Mg₂YbSb₂ in P3̄m1 was studied in HSE06 hybrid DFT, where its calculated VBM–CBM gap equals 1.0 eV.

L12 TaIr3 in Pm-3m was studied in RPA@r2SCAN, where its ΔHf equals -0.7 eV atom⁻¹.

cobalt phosphoselenide in Pmn2₁ was studied in r2SCAN+rVV10, where its mean atomic volume equals 15 Å³/atom.

Within r2SCAN meta-GGA, Sb2InGaS6 in R3 is found to have a reciprocal of the direction-averaged inverse hole effective mass of 0.670 m0 and a highest zone-center phonon frequency of the computed cell of 333.4 1/cm.

Within PET-MAD-S 1.6 (machine-learned potential), TiNa₂K₂Te₄ in C222 (remark: without LO-TO splitting) is found to have a highest-frequency Γ mode without LO–TO splitting of 284 1/cm.

TaFeCSe₂ in P3m1 was studied in rev-vdW-DF2, where its D(E) averaged from about 0.2 eV below to about 0.2 eV above EF equals 0.418 states/eV per atom.

Within optB86b-vdW, Hg₃ZnLa₂Mg₄ in Amm2 (remark: doubtful: it includes the strain energy of another functional's geometry) is found to have a ΔHf of -0.4 eV atom⁻¹.

Ni₈Nb in I4/mmm was studied in GGA-PBEsol, where its mean atomic volume equals 11 Å³/atom.

InGaAsSb in P4mm (+1.5% biaxial strain in the (001) plane) was studied in GGA-PBEsol, where its mean atomic volume equals 26 Å³/atom.

WV in Fd-3m was studied in r2SCAN meta-GGA (remark: doubtful), where its Fermi-surface average of vF equals 5.055 10⁵ m/s.

Within r2SCAN+rVV10, RuCrNb₂ in Fm3̄m is found to have a D(E) averaged from about 0.2 eV below to about 0.2 eV above EF of 0.400 states/eV per atom.

AuSrSi in P6₃/mmc was studied in r2SCAN meta-GGA, where its crystallographic density Dx equals 7.026 g/cc, its mean NN distance equals 2.775 angstrom, its lattice parameter a equals 4.265 angstrom, its length of lattice vector c equals 9.382 angstrom and its average Sr-site bond length (12 nearest neighbors) equals 3.401 angstrom.

Within SCAN+rVV10, CdMnV in I4mm is found to have a ΔHf of 0.2 eV atom⁻¹.

titanium orthosilicate in Pnc2 was studied in optB86b-vdW, where its mean atomic volume equals 9 Å³/atom.

HfSnSi2O8 in I-4m2 was studied in GGA-PBEsol, where its calculated VBM–CBM gap equals 2.9 eV.

Within GGA-PBEsol, PbBeZn2S4 in P3m1 is found to have an electron effective mass of 0.92 m0.

Within LDA+U, HfZnO₃ in R3̄ is found to have an electron effective mass of 1.75 m0.

alpha-nitrogen in Pa3̄ was studied in vdW-DF3-opt1, where its calculated Eg (direct) equals 7.088 eV. As measured, N2 (Pa-3) has an optical gap of 8.5 eV (film, 6 K, VUV absorption).

Nb₅TaAg₂O₁₆ in P1 was studied in r2SCANh, where its calculated Eg (direct) equals 2.974 eV.

Within HSE06 hybrid DFT, PdAuZrMg in F4̄3m (remark: without LO-TO splitting) is found to have a highest-frequency Γ mode without LO–TO splitting of 249 1/cm.

Within r2SCAN meta-GGA, Pt₉CoMn₂ in P3̄m1 (remark: not the ground state) is found to have a lowest optical phonon frequency at Γ (imaginary shown as negative) of 73.07 1/cm.

Zn₂SiS₄ in Fd3̄m was studied in r2SCAN meta-GGA, where its reciprocal of the direction-averaged inverse hole effective mass equals 0.530 m0 and its highest zone-center phonon frequency of the computed cell equals 435.0 1/cm.

B₄N₃P in P3m1 was studied in HSE06 hybrid DFT, where its calculated VBM–CBM gap equals 0.0 eV.

Within DFT-LDA, AlCoIrTa in R3m is found to have a calculated VBM–CBM gap of 0.0 eV.

Within HSEsol, Mo₄NbV in P3̄m1 (remark: doubtful) is found to have a D(E) averaged from about 0.2 eV below to about 0.2 eV above EF of 0.444 states/eV per atom.

Ga₂SrP₂ in R3̄m was studied in CAM-B3LYP, where its mean atomic volume equals 23 Å³/atom.

Al₄CuSi in R3̄m was studied in HSE06 hybrid DFT, where its calculated VBM–CBM gap equals 0.0 eV.

Within OFR2, niobium monocarbide in Amm2 is found to have a mean atomic volume of 12 Å³/atom. As measured, NbC (Fm-3m) has a volume of 11.16 Å³/atom (diffraction).

ordered Ga₀.₅Al₀.₅N in R3̄m (+1.5% shear strain between [0001] and [1-100]) was studied in DD-r2SCANH, where its calculated VBM–CBM gap equals 4.1 eV.

Within HSE06 hybrid DFT, Mg3ZnO4 in Pm is found to have a calculated Eg (direct) of 4.304 eV.

MgZn4S3Se2 in R3m (+2.4% uniaxial strain along [1-100]) was studied in PBEsol+D3(BJ), where its calculated VBM–CBM gap equals 1.6 eV.

InTlCs₂O₄ in P2/m was studied in MACE-MPA-0 (machine-learned potential), where its isotropic shear modulus μ (Hill approximation) equals 29.30 GPa, its VRH Young's modulus equals 77.64 GPa, its highest zone-center phonon frequency of the computed cell equals 408.4 1/cm, its Poisson's ratio (Voigt–Reuss–Hill average) equals 0.325, its polycrystalline P-wave velocity equals 3.924 km s⁻¹ and its transverse sound velocity vt of the polycrystalline aggregate equals 1.998 km s⁻¹.